Calculated properties

2H-SnS₂, (0001) in-plane biaxial strain of -3% by PBE+D3(BJ) → elastic constant C13 14.54 GPa, elastic constant C33 34.48 GPa, elastic constant C44 8.70 GPa, energy difference ΔE with respect to the unstrained lattice 20.79 meV atom⁻¹, average in-plane normal stress (+ tensile, − compressive) -5.035 GPa, Poisson's ratio (Voigt–Reuss–Hill average) 0.262; vs measured: unstrained SnS2 (2H (also labelled 1T), trigonal berndtite, P-3m1): C33 39 GPa (single crystal, 295 K, rho*v_L^2 from time-domain Brillouin scattering velocity)
YScGaN₃ [P3m1] by DFT (PBEsol) → elastic constant C13 100.1 GPa, elastic constant C33 377.9 GPa, elastic constant C44 79.09 GPa, Poisson's ratio (Voigt–Reuss–Hill average) 0.320, longitudinal sound speed in the polycrystalline material 7.171 km/s, speed of sound (shear waves, polycrystal) 3.693 km/s